Boltzmann equation in r2SCAN+rVV10 gives AgCuHgGeSe4 in I-4 (remark: without scattering by electrons) a max/min LTC anisotropy at room temperature (DFT-r2SCAN + BTE) of 1.24, a worst-direction phonon thermal conductivity kph at room temperature (Boltzmann transport, r2SCAN) of 0.51 W/m·K and an isotropically averaged lattice contribution to the thermal conductivity at room temperature (vdW-corrected r2SCAN) of 0.60 W/m·K.

r2SCAN+rVV10 gives Rb2Nb3Cl9 in C2/m a shear modulus of 5 GPa and an elastic modulus (E) of 13 GPa.

HSE06 gives double perovskite Sr2YSbO6 a net magnetization of 0.0 μB per atom.

r2SCAN predicts that CaFe2O4-type SrY2O4 has a lattice thermal conductivity along the most conductive direction at 600 K (BTE, r2SCAN) of 3.55 W/m·K.

r2SCAN gives a (10-12)-oriented PrZn2P2 surface in P-3m1 a surface energy per unit area of 0.7 J/m^2.

r2SCAN predicts that LiIr in P-6m2 has a cell volume per atom of 13 Å^3/atom. Experimentally, LiIr (P-6m2) has a volume of 13.36 Å³/atom (diffraction).

r2SCAN predicts that Y5Re2O12 in C2/m has a formation enthalpy of -3.2 eV atom⁻¹.

r2SCAN+U predicts that Cr2SiO4 in Fddd has a Λ50 (r2SCAN+U phonon BTE, 600 K) of 16.4 nm and a Γ_4ph/Γ_total of heat-carrying phonons at 600 K (r2SCAN+U, BTE) of 20.1 %.

r2SCAN gives LaRhGe2 in Cmcm a crystallographic density Dx of 7.76 g/cm^3, a formation energy ΔEcp relative to the most competing phases of -13 meV atom⁻¹, a cohesive energy of the solid of 5.21 eV atom⁻¹ and a density of states at the Fermi level of 0.44 per eV per atom.

r2SCAN gives PbLa2S4 in I-42d a shear modulus of 29 GPa and an elastic modulus (E) of 77 GPa.

r2SCAN predicts that Ba5W2N7 in P-1 has a cell volume per atom of 21 Å^3/atom.

r2SCAN predicts that TlCu2TaS4 in Ama2 has a calculated electronic band gap of 2.0 eV.

r2SCAN+rVV10 gives TmBi2O4Cl in P4/mmm a shear modulus of 47 GPa and an elastic modulus (E) of 120 GPa.

r2SCAN+rVV10 predicts that Ti2NbBi in P4/mmm has a shear modulus of 66 GPa and an elastic modulus (E) of 169 GPa.

r2SCAN+rVV10 gives Sr3SbBO3 in P63/mmc a compression modulus of 59 GPa.

r2SCAN, intrinsic part, bands filled at 300 K gives Pd2SnSe3 in P-3m1 an unconventional spin Hall conductivity (r²SCAN, spin polarisation along the spin flow) of 141 ħ/e S/cm and a σSH (r2SCAN) of 412 ħ/e S/cm.

r2SCAN predicts that ordered Sc1.5In0.5N in P63/mmc has a phonon-limited resistivity at room temperature along the most conductive direction (r2SCAN, with any spin-orbit correction) of 12.21 micro-ohm cm.

r2SCAN+rVV10 predicts that Hf3Te2 in I4/mmm has a net magnetization of 0.0 μB per atom.

HSE06 gives Y2CuGe4O12 in P-1 a calculated minimum direct energy gap of 4.54 eV, a calculated band-gap energy (incl. SOC) of 4.29 eV, a crystallographic density Dx of 4.75 g/cm^3 and a formation energy ΔEcp relative to the most competing phases of 0 meV atom⁻¹.

spin-polarised G0W0@r2SCAN gives YCrO3 in Pnma (start: r²SCAN) a r²SCAN-based G₀W₀ offset of the lowest unoccupied d level above the conduction band edge of 0.00 eV.

r2SCAN+rVV10 gives SbAsTeSe2 in R3m a shear modulus of 23 GPa and an elastic modulus (E) of 58 GPa.

r2SCAN predicts that a (1 0 0)-oriented LaTaN3 surface in P21/c (remark: may be polar) has a surface energy per unit area of 1.2 J/m^2.

vdW-DF-cx predicts that ZrSn2 in Fddd has a cell volume per atom of 22 Å^3/atom.

r2SCAN+U gives Ca2Cu3O5 in Cmmm a calculated Kane energy EP of the lowest direct interband transition of 0.18 eV, a calculated absorption onset relative to the band gap of 0.48 eV, an optical anisotropy Δn (589 nm) of 3.320 and a refractive index n (λ = 589 nm) of 3.73.

self-consistent phonons (a learned potential corrected by r2SCAN, on DFT's structure as the potential relaxed it when warm) predicts that zinc-blende AlAs in F-43m (temperature: 300) has a static frequency of the softest supercell mode at room temperature from SCPH with an r2SCAN-corrected MLIP of 55 cm-1, a static-limit frequency of the lowest-lying mode that doubles the unit cell, from SCPH at room temperature with a machine-learned potential corrected to the r2SCAN level of 78 cm-1, a static SCPH frequency of the lowest zone-center optical mode at room temperature using an r2SCAN-corrected MLIP of 349 cm-1, a lowest optical phonon frequency at q = 0 in the static limit, if the mode is polar, at room temperature from SCPH with a machine-learned potential corrected to r2SCAN of 349 cm-1, an anharmonicity measure σ including zero-point motion at room temperature from SCPH with an r2SCAN-corrected potential of 0.17 and a volume at room temperature from SCPH with an r2SCAN-corrected machine-learned potential of 23.03 Å^3/atom. Measurements on AlAs (F-43m) find a volume of 22.67 Å³/atom (diffraction).

r2SCAN gives the (10-12) surface of Ti5Ga3O in P63/mcm a work function φ of 4.2 eV.

HSE06 with 15% exact exchange predicts that Ta2VSe6 in C2/m (share: 15) has a band gap calculated using HSE06 with 15% Hartree–Fock exchange of 0.13 eV.

Boltzmann equation in r2SCAN, with Ba's mass set to 87.6 predicts that BaCa5O6 in C2/m (temperature: 300, mass of: Ba, mass: 87.6) has a relative coherence contribution to the lattice thermal conductivity at room temperature (BTE, r2SCAN, one element's mass changed) of 15.69 %, a four-phonon contribution to the total scattering rate of heat-carrying phonons at room temperature with one element's mass modified (BTE, r2SCAN) of 10.0 %, a mean free path above which phonons carry half of the heat at room temperature (Boltzmann transport equation, r²SCAN, altered mass for one element) of 19.1 nm, an a-axis lattice thermal conductivity κ_lat at room temperature with mass substitution on one element (r2SCAN, phonon BTE) of 3.31 W/m·K, a κL along b at room temperature (r2SCAN, phonon BTE, modified mass for one element) of 2.65 W/m·K and a lattice thermal conductivity along the c axis at room temperature (BTE, r2SCAN, one element's mass modified) of 3.68 W/m·K.

r2SCAN gives Co6Si2B in P-62m an Ep,mid/Ep,max of the three principal plasma energies of 0.25, a solar absorptance αs (flat surface) of 45 %, a T_vis (daylight, 200 nm thick film) of 0.00 %, a negative of the ratio of the real to the imaginary part of the permittivity at 555 nm of 0.00, a R at 555 nm of 51 % and a polarised reflectance contrast ΔR at 555 nm of 8 points.

HSE06 gives CdBeTe2 in I-42d a calculated electronic band gap of 2.7 eV.

r2SCAN, with independent particles predicts that TaMnCo4 in F-43m has a film extinction coefficient at 365 nm of 3.22 and a refractive index n of the film at 365 nm of 2.87.

r2SCAN predicts that Sc2Cu5Al5 in Pmmm has a compression modulus of 116 GPa.